Crystal & Space group & Theory & Result & experimental value \\
\hline
In$_{3}$PH$_{2}$Te$_{3}$ & P1, No. 1 & HSE06 & calculated least direct gap 2.56 eV & - \\
BaAu2SiSe4 & I222 & HSE06 & calculated least direct gap 1.54 eV & - \\
zabuyelite (Li2CO3) & C2/c & HSE06 & calculated least direct gap 7.30 eV & optical gap = 7.5 eV (roughly, between 7.1 and 7.6 eV by the onset's assumed shape, at 295 K, by reflection electron energy loss spectroscopy) \\
K$_{2}$PtAs$_{2}$ & Cmcm, No. 63 & HSE06 & calculated least direct gap 0.95 eV & - \\
Nb(BO$_{3}$)(TeO$_{3}$) & P$\bar{1}$, No. 2 & HSE06 & calculated least direct gap 4.46 eV; density 4.02 g/cm³; energy above competing phases 47 meV/atom & - \\
Cs$_{3}$Ca$_{3}$H$_{2}$Br$_{7}$ & P4/mmm, No. 123 & r2SCAN+rVV10 & calculated least direct gap 4.13 eV & - \\
Rb$_{2}$CuAuCl$_{6}$ & C2/m, No. 12 & HSEsol & calculated least direct gap 1.62 eV; density 3.66 g/cm³; energy above competing phases 39 meV/atom & - \\
AgGaSeS & P3$_{2}$, No. 145 & PBE & calculated least direct gap 0.73 eV & AgGaSeS (alloy, I-42d): band gap = 2.33 eV (nanostructure, UV-vis absorption edge extrapolation) \\
PbLi2SiS4 & I-42m, tetragonal & HSE06 & calculated least direct gap 3.12 eV; density 3.87 g/cm³; energy above competing phases 1 meV/atom & band gap = 2.51 eV (tetragonal) \\
GdTiO3Cl & C2/m & r²SCAN & calculated least direct gap 3.71 eV & - \\
Li4OsTaO7 & P1 & r²SCAN & calculated least direct gap 1.37 eV & - \\
NeSrTa$_{2}$O$_{6}$ & Amm2, No. 38 & HSE06 & calculated least direct gap 4.53 eV; density 7.24 g/cm³; energy above competing phases 81 meV/atom & - \\
Ca2YF7 & Immm & HSE06 & calculated least direct gap 8.52 eV & - \\
LiMg$_{2}$GaS$_{4}$ & I$\bar{4}$, No. 82 & HSEsol & calculated least direct gap 4.09 eV; density 2.52 g/cm³ & - \\
LaO(OH) & P2$_{1}$, No. 4 & r2SCAN+D4 & calculated least direct gap 4.95 eV & - \\
MgClF & Pmmn, No. 59 & HSE06 & calculated least direct gap 6.11 eV & - \\